DFT results

LiGaS2 in Pmmm, on the lattice of LiAlS2; PET-OMAD-S (machine-learned potential); lowest optical phonon frequency at Γ (imaginary shown as negative) -90.30 cm-1
RuCrCN in No. 186; GGA-PBEsol; mean atomic volume 8.9 Å3/atom
Cd3SSeTe in No. 156; SCAN; mean atomic volume 29.4 Å3/atom
CaF2 in Fm-3m, +1.5% uniaxial strain along [110]; PET-OMAD-S (machine-learned potential) (remark: without LO-TO splitting); highest-frequency Γ mode without LO–TO splitting 318 cm-1; vs lab value: unstrained CaF2 (fluorite, Fm-3m): highest zone-centre phonon = 320 cm⁻¹ (Raman spectroscopy)
fluorite-type tin dioxide in No. 225, at the lattice parameters of ZrO2; r²SCAN; theoretical lowest direct bandgap 2.118 eV; vs lab value: unstrained SnO2 (P42/mnm): band gap = 3.5 eV (approximate)
SiC in P-6m2; non-SCC DFTB (tight binding); total energy with respect to the Pmma structure 913.5 meV/atom
Pt2GeSi in No. 26; DFT-LDA; lattice constant a 3.616 Å; unit-cell parameter b 11.92 Å; c-axis lattice parameter 5.647 Å; ρ 13.40 g/cc; mean nearest-neighbour distance 2.432 Å; shortest Si–neighbor distance in the first coordination shell 2.401 Å
rock-salt lithium hydride, -1.6% uniaxial strain parallel to [111]; TPSS; theoretical lowest direct bandgap 3.454 eV